First-principles data

With r2SCAN, we obtain for MgN4TiV2 in #51 a mean atomic volume of 9 Å³/atom.

With r2SCAN+U, we obtain for Li2MnO4V in #7 a mean atomic volume of 11 Å³/atom.

With r2SCAN, we obtain for NiO6Sb2Tc in #146 a mean atomic volume of 16 Å³/atom.

With r2SCAN+rVV10, we obtain for Br5Fr4Tl in #166 a mean atomic volume of 47 Å³/atom.

Calculations on La2MoO6 in #147 with r2SCAN yield a mean atomic volume of 13 Å³/atom. Experiment gives La2MoO6 (I-42m) a volume of 14.85 Å³/atom (diffraction).

With HSE06, we obtain for CoCs2O3 in #63 a mean atomic volume of 23 Å³/atom.

With r2SCAN, we obtain for Al2Be18C11Si in #156 a mean atomic volume of 8 Å³/atom.

With HSE06, we obtain for NaSbSn in #186 a mean atomic volume of 32 Å³/atom.